{"compound": "NaBaP₃O₉", "space_group": "#2", "method": "HSE06", "calculated least direct gap [eV]": 7.51}
{"compound": "CsCa(NO2)3", "space_group": "R3", "method": "HSE06", "calculated least direct gap [eV]": 4.71}
{"compound": "NaGaTe₂", "space_group": "#140", "method": "HSE06", "calculated least direct gap [eV]": 1.04}
{"compound": "RbBiS₂", "space_group": "#166", "method": "HSE06", "calculated least direct gap [eV]": 2.46, "calculated band gap with spin-orbit coupling [eV]": 1.49, "expt.": "band gap = 1.36 eV (300 K, thermal gap)"}
{"compound": "Sb(AsF₆)(OH)Cl₃", "space_group": "#62", "method": "HSE06", "calculated least direct gap [eV]": 4.48}
{"compound": "ordered Ga₀.₅Al₀.₅Sb", "space_group": "#160", "method": "HSE06", "calculated least direct gap [eV]": 1.05}
{"compound": "beta-sodium aluminum dioxide", "method": "r²SCAN", "calculated least direct gap [eV]": 4.69}
{"compound": "Ni₄V₆O₁₅", "space_group": "#15", "method": "r²SCAN", "calculated least direct gap [eV]": 0.22}
{"compound": "LiPbF5", "space_group": "C2/c", "method": "HSE06", "calculated least direct gap [eV]": 5.13}
{"compound": "CdZnSeS", "space_group": "#160", "method": "HSE06", "calculated least direct gap [eV]": 2.23, "expt.": "Cd0.5Zn0.5S0.5Se0.5 (wurtzite, P63mc): band gap = 2.45 eV (film, 300 K, optical transmission)"}
{"compound": "Ag2MoTe4O12", "space_group": "C2/c", "method": "HSE06", "calculated least direct gap [eV]": 3.37, "calculated band gap with spin-orbit coupling [eV]": 3.31}
{"compound": "monoclinic Ba₂CoSi₂O₇", "method": "r2SCAN+U", "calculated least direct gap [eV]": 3.97}
{"compound": "wurtsalt ZnZrN₂", "method": "HSE06", "calculated least direct gap [eV]": 3.94}
{"compound": "ZnPtTeO₆", "space_group": "#163", "method": "HSE06", "calculated least direct gap [eV]": 3.80}
{"compound": "Rb₆Si₂O₇", "space_group": "#14", "method": "r²SCAN", "calculated least direct gap [eV]": 3.89}
{"compound": "AgCr5S8", "space_group": "P21/m", "method": "r²SCAN", "calculated least direct gap [eV]": 0.74}
{"compound": "Bi₁₃O₂₀", "space_group": "#197", "method": "HSE06", "calculated least direct gap [eV]": 2.49, "density [g/cm³]": 9.10, "energy above competing phases [meV/atom]": 35}
{"compound": "wurtzite magnesium telluride", "method": "HSE06", "calculated least direct gap [eV]": 3.31, "calculated band gap with spin-orbit coupling [eV]": 3.03, "expt.": "band gap = 3.49 eV (β, wurtzite, direct)"}
{"compound": "SrFe₂OSe₂", "space_group": "#59", "method": "r²SCAN", "calculated least direct gap [eV]": 0.69}
{"compound": "Ba₅SiO₄Cl₆", "space_group": "#15", "method": "HSE06", "calculated least direct gap [eV]": 6.22}
{"compound": "gallium(III) arsenate", "space_group": "#20", "method": "HSE06", "calculated least direct gap [eV]": 5.44}
{"compound": "FeSi-type OsSi", "space_group": "P213", "method": "HSE06", "calculated least direct gap [eV]": 1.20, "density [g/cm³]": 13.62, "energy above competing phases [meV/atom]": -42, "expt.": "band gap = 0.34 eV (cubic), density = 13.71 g/cm³ (FeSi type)"}
{"compound": "Li4ZnN2", "space_group": "Immm", "method": "HSE06", "calculated least direct gap [eV]": 2.35}
{"compound": "Ag2Ga2Te3S", "space_group": "C2", "method": "HSE06", "calculated least direct gap [eV]": 1.37, "calculated band gap with spin-orbit coupling [eV]": 1.22}